Computed values

monoclinic ordered Si₀.₇₅Ge₀.₂₅C in Cm, ordering with Cm symmetry, 33% of pairs unlike
functional: HSE06 hybrid DFT
volume: 10.7 Å³/atom

phenanthrene (C₁₄H₁₀), at 6 GPa
functional: HSE06+D3(BJ)
remark: doubtful: the cell isn't fully relaxed
volume: 7.5 Å³/atom
experimental value: C14H10 (P21) at ambient pressure: volume 10.09 Å³/atom (diffraction)

TaCo8 in I4/mmm, no spin
functional: DFT (PBEsol)
volume: 10.7 Å³/atom

Mo2V2S3Te5 in P3m1
functional: r²SCAN+rVV10
volume: 22.5 Å³/atom

tetragonal Zn₄Ag₅Nb in P4/mmm
functional: r2SCAN meta-GGA
volume: 15.9 Å³/atom

D03-ordered triiron aluminide, +1.5% [110] uniaxial strain
functional: r2SCAN meta-GGA
remark: doubtful: the cells may differ in a second way, such as a distortion that only some of them made, so their differences needn't come from the stated change
volume: 12.0 Å³/atom

monoclinic C₄H₆O in C2/c
functional: rVV10
remark: doubtful: two programs disagree under rVV10
volume: 8.3 Å³/atom
experimental value: volume 9.19 Å³/atom (200 K, diffraction)

AlB2-type TaB2 in P6/mmm, +1.5% biaxial strain in the (10-10) plane
functional: DFT (PBEsol)
volume: 9.2 Å³/atom
experimental value: unstrained TaB2 (P6/mmm): volume 8.93 Å³/atom (diffraction)

orthorhombic GaPtV in Cmcm, -1.5% [010] uniaxial strain
functional: MACE-MPA-0 (machine-learned potential)
volume: 14.5 Å³/atom

tetragonal Al₅PdY in P4/mmm
functional: r2SCAN meta-GGA
volume: 18.2 Å³/atom

trigonal IrLiRbF₆ in P312
functional: DFT (PBEsol)
volume: 16.5 Å³/atom

monoclinic OsHBr₂Cl₄ in C2/m
functional: CHGNet 0.3.0+D3(BJ) (machine-learned potential)
volume: 24.4 Å³/atom

rhombohedral Zn₅CdS₆ in R3
functional: PET-OMat-S+D3(BJ) (machine-learned potential)
volume: 20.3 Å³/atom

rhombohedral Zn₅Cd₃Se₄Te₄ in R3m
functional: r2SCAN meta-GGA
volume: 27.9 Å³/atom

rhombohedral Zn₆MgS₆Se in R3m, +1% biaxial strain parallel to (0001)
functional: DFT (PBEsol)
volume: 20.4 Å³/atom

tetragonal Zn₂Ir₄TiHf in P4/mmm, ordering with P4/mmm symmetry, 33% of pairs unlike
functional: DFT (PBEsol)
volume: 14.6 Å³/atom

orthorhombic Nb₂Ti in Cmcm, -1% biaxial strain parallel to (100)
functional: SevenNet-l3i5 (machine-learned potential)
volume: 17.7 Å³/atom

orthorhombic PdYGeSi in Cmcm
functional: PET-OMat-S (machine-learned potential)
volume: 18.9 Å³/atom

tetragonal RhIrCr₄Si₂ in P4̄m2
functional: PET-OMat-S (machine-learned potential)
volume: 12.7 Å³/atom

rhombohedral Ti₂Zr₂CaSr₂BaO₁₂ in R3m
functional: rigid-ion Morse (force field)
volume: 13.2 Å³/atom

monoclinic ZnSnMg₂O₄ in P2/m
functional: MACE-MPA-0 (machine-learned potential)
volume: 11.7 Å³/atom

orthorhombic SnNiMn in Cmcm
functional: r2SCAN meta-GGA
volume: 15.2 Å³/atom

CaHgSn in P63/mmc
functional: r2SCAN meta-GGA
remark: doubtful: it relaxed to a cell whose proportions differ from the given one's by over 8%
volume: 27.5 Å³/atom

hexagonal Sc₂CsRbS₄ in P6̄m2
functional: r2SCAN meta-GGA
volume: 25.2 Å³/atom

tetragonal Bi₃PtRh₄La₂ in P4̄m2
functional: DFT (PBEsol)
volume: 21.6 Å³/atom

antifluorite magnesium germanide
functional: vdW-DF2
volume: 22.8 Å³/atom

hexagonal CdYbLi in P6̄m2, -3% [112̄0] uniaxial strain
functional: SevenNet-l3i5 (machine-learned potential)
volume: 25.7 Å³/atom

AgBiS2 in R-3m
functional: r2SCAN meta-GGA
volume: 22.2 Å³/atom
experimental value: AgBiS2 (P-3m1): volume 22.79 Å³/atom (diffraction)

monoclinic C₁₄H₈Se₂ in P2₁/c
functional: rVV10
volume: 11.5 Å³/atom
experimental value: volume 12.07 Å³/atom (298 K, diffraction)

Y3AlTe6 in R-3, at 2 GPa
functional: HSE06 hybrid DFT
volume: 30.8 Å³/atom

orthorhombic In₂Au₃Pd₃ in Pmmm, -1.5% [001] uniaxial strain
functional: r2SCAN meta-GGA
volume: 17.1 Å³/atom

monoclinic Ga₆Al₂P₂Sb₅As in Cm
functional: r2SCAN meta-GGA
volume: 25.9 Å³/atom